DFT results

Formula & Space group & Case & expt. & Theory & Result \\
\hline
HfVF$_{6}$ & Fm$\bar{3}$m & - & - & r2SCAN+rVV10 & formation energy -3.7 eV per atom \\
Ca$_{6}$Nb$_{2}$S$_{11}$ & P$\bar{3}$ & - & - & DFT-r2SCAN & formation energy -1.8 eV per atom \\
Cs$_{3}$Ag$_{3}$C$_{16}$Cl$_{6}$ & Pc & non-spin-polarized & - & r2SCAN+rVV10 & volume per atom 18 Å³ per atom \\
Na2C2O4(CO3) & P-1 & - & - & DFT-r2SCAN & signed distance to the hull of all other phases (positive above) 40 meV/atom \\
Ti$_{3}$Nb$_{6}$Se & Cmcm & - & - & DFT-r2SCAN & formation energy -0.2 eV per atom \\
CoCrO$_{3}$ & R3c & transition: Curie & - & DFT-r2SCAN & energy of the spin-disordered state relative to the magnetically ordered state 24 meV per spin; retention of local moment size upon spin disordering 99 %; pressure change ΔP induced by magnetic disorder 0.0 GPa \\
silver chromium diselenide (AgCrSe$_{2}$) & R3m & - & saturation moment per atom 0.7 μB (hexagonal delafossite-type, polar R3m, single crystal, in a saturating field, pulsed-field magnetization) & r2SCAN+rVV10 & magnetic moment per atom 0.0 μB per atom \\
Yb4Mg3Ga & Im-3m & - & - & DFT-r2SCAN & volume per atom 27 Å³ per atom \\
VSn2 & Fddd & - & volume 20.24 Å³/atom (diffraction) & DFT-PBE & volume per atom 21 Å³ per atom \\
hcp In & P63/mmc & no spin & In (I4/mmm): volume 25.49 Å³/atom (diffraction) & DFT-PBE & volume per atom 28 Å³ per atom \\
La$_{3}$SnSe$_{3}$ & C2 & - & - & r2SCAN with spin-orbit coupling & r2SCAN spin splitting at the valence band maximum 26 meV; Rashba parameter at the VBM (r2SCAN) 0.14 eV Å; proportion of spin along one axis at the top of the valence band (r2SCAN meta-GGA) 56 %; overall single-axis fraction of the VBM spin texture (r2SCAN) 56 %; conduction-band-edge spin splitting calculated with r²SCAN 1 meV \\
CsCuO & Cmcm & - & - & an optimally tuned hybrid (PBE-based, with a spin-orbit correction) & calculated band gap indirectness (E$_{dir}$ − E$_{g}$) from the optimally tuned hybrid 0.08 eV \\
Cs$_{3}$LiBS$_{4}$ & C2/m & - & - & DFT-r2SCAN & ρ 2.94 g/cm^3; signed distance to the hull of all other phases (positive above) 52 meV/atom; E$_{coh}$ 3.59 eV per atom \\
GaCrF$_{6}$ & R$\bar{3}$ & - & - & DFT-r2SCAN & volume per atom 12 Å³ per atom \\
germanium disulfide (GeS$_{2}$) & Pm & - & GeS2 (orthorhombic, Fdd2): density 2.94 g/cm³ (287 K); GeS2 (phase not stated): cohesive energy 3.63 eV per atom (heats of formation) & DFT-PBE & ρ 2.84 g/cm^3; signed distance to the hull of all other phases (positive above) 95 meV/atom; E$_{coh}$ 3.53 eV per atom; DOS at the Fermi level 0.05 per eV per atom \\
CdIn4I6 & P4/mnc & - & - & r2SCAN+rVV10 & magnetic moment per atom 0.0 μB per atom \\
Mn$_{2}$FeZn & Cmmm & - & - & DFT-r2SCAN & volume per atom 14 Å³ per atom \\
Rb2CuInCl6 & Fm-3m & - & - & DFT-HSE06 & calculated bandgap energy 1.2 eV \\
Ti$_{2}$SeBr$_{4}$ & C2/m & - & - & r2SCAN+U+rVV10 & ρ 4.35 g/cm^3; signed distance to the hull of all other phases (positive above) 95 meV/atom \\
LiMoF4 & P2/c & - & - & DFT-PBE & largest atomic magnetic moment 0.71 μB; saturation magnetization 0.00 T; magnetic energy difference ΔE = E$_{other}$ − E$_{FM}$ (lowest-energy other order) -447 meV per magnetic atom \\
cesium tetrathioantimonate (Cs$_{3}$SbS$_{4}$) & R3c & - & Cs3SbS4 (Pnma): volume 36.21 Å³/atom (298 K, diffraction) & DFT-r2SCAN & volume per atom 38 Å³ per atom \\
potassium niobate (KNbO$_{3}$) & Ima2 & - & KNbO3 (rhombic, Amm2): density 4.64 g/cm³ & DFT-r2SCAN & ρ 3.84 g/cm^3; E$_{coh}$ 5.86 eV per atom \\
TiBeSi & P6$_{3}$/mmc & - & - & DFT-PBE & modulus of elasticity in shear 104 GPa; Young's modulus 249 GPa \\
Ba$_{5}$Al$_{16}$S$_{29}$ & P1 & - & - & HSEsol & calculated smallest direct band-gap energy E$_{g}$,dir 3.22 eV; ρ 2.95 g/cm^3; signed distance to the hull of all other phases (positive above) 69 meV/atom \\